PBEsol predicts that In4AsP3 (Pm-3m) has an average volume per atom of 20.9 A^3/atom.
PET-OMat-S (machine-learned potential) gives MoC (molybdenum carbide) (P2_1/m) an average volume per atom of 11.3 A^3/atom.
vdW-DF2 predicts that Au2CaSiS4 (Pmn21) has an average volume per atom of 25.9 A^3/atom.
r2SCAN predicts that CaIn2PbBr6 (calcium indium lead bromide) (R3) (uniaxial strain ∥ [0001]: +3%) has an average volume per atom of 37.4 A^3/atom.
LDA gives HgSiSbH (P3m1) (remark: doubtful: it relaxed to a cell whose proportions differ from the given one's by over 8%) an average volume per atom of 23.6 A^3/atom.
PBEsol predicts that Ta3MoSi2 (Cmmm) has an average volume per atom of 15.6 A^3/atom.
LDA gives the Mo-Pt-Al compound MoPt3Al2 (P4/mmm) an average volume per atom of 14.2 A^3/atom.
r2SCAN predicts that the Ba-Pd-Cd-Ga compound BaPdCdGa (R3m) (uniaxial strain ∥ [0001]: +2%) has an average volume per atom of 26.7 A^3/atom.
TM predicts that ScAg3As2O8 (C2/m) (+2% uniaxial strain along [010]) has an average volume per atom of 13.5 A^3/atom.
LDA gives KScO2 (potassium scandium oxide) (P4/nmm) an average volume per atom of 15.5 A^3/atom.
r2SCAN gives half-Heusler RuNbSb (-2.4% equibiaxial strain in (001)) an average volume per atom of 19.0 A^3/atom.
PBEsol gives Sr2LiNSe (P4/mmm) an average volume per atom of 21.2 A^3/atom.
PBEsol predicts that MoGa2Al (I4/mmm) has an average volume per atom of 14.7 A^3/atom.
r2SCAN predicts that SrNb2O6 (strontium niobium oxide) (Pbam) has an average volume per atom of 13.4 A^3/atom. When SrNb2O6 (P21/c) is measured, the volume is 13.18 Å³/atom (diffraction).
LAK gives Sc2ZrRu3Si3 (scandium zirconium ruthenium silicide) (Amm2) an average volume per atom of 16.0 A^3/atom.
rSCAN predicts that Pd2Si (palladium silicide) (Fm-3m) has an average volume per atom of 15.4 A^3/atom. When Pd2Si (P-62m) is measured, the volume is 13.94 Å³/atom (diffraction).
r2SCAN+D3(BJ) gives MgGa2Se4 (R-3m) an average volume per atom of 23.9 A^3/atom.
PBEsol predicts that AlBN2 (R3m) (P = 6 GPa) has an average volume per atom of 8.0 A^3/atom.
TM gives the Ti-Nb-Mo-Al compound TiNbMoAl (P4mm) an average volume per atom of 16.3 A^3/atom.
AM05 gives LaAuZnAs2 (lanthanum gold zinc arsenide) (P3m1) an average volume per atom of 22.3 A^3/atom.
PBEsol predicts that the Ba-Pt compound BaPt (P6_3/mmc) has an average volume per atom of 29.3 A^3/atom. As measured, BaPt (P63/mmc) has a volume of 30.01 Å³/atom (293 K, diffraction).
r2SCAN gives the Mg-Au-Sn compound MgAu4Sn (F-43m) an average volume per atom of 19.8 A^3/atom.
PBEsol predicts that BiZn3Sr3As2H3 (R3) (P = 7.5 GPa) has an average volume per atom of 17.0 A^3/atom.
r2SCAN gives AcSr2NaTe2Se2 (P2/m) (uniaxial strain ∥ [010]: +3%) an average volume per atom of 34.4 A^3/atom.
r2SCANh predicts that Li2TlP (Fm-3m) has an average volume per atom of 17.7 A^3/atom.
optB86b-vdW gives the Hf-Cu compound HfCu2 (P6/mmm) an average volume per atom of 14.8 A^3/atom.
rVV10 predicts that CoGe2I6 (C2/m) has an average volume per atom of 34.8 A^3/atom.
HSE06 gives NbCrCo (Imma) an average volume per atom of 12.8 A^3/atom.
r2SCAN predicts that Cs3SO4F (P-43m) has an average volume per atom of 23.2 A^3/atom.
r2SCAN+D3(BJ)-ATM gives TiF (titanium fluoride) (R-3m) (P = 3 GPa) an average volume per atom of 12.5 A^3/atom.
PBEsol predicts that Sc2O2ClBr (P4mm) has an average volume per atom of 17.3 A^3/atom.
PBEsol gives NaSr2InI2Br4 (P1) an average volume per atom of 38.0 A^3/atom.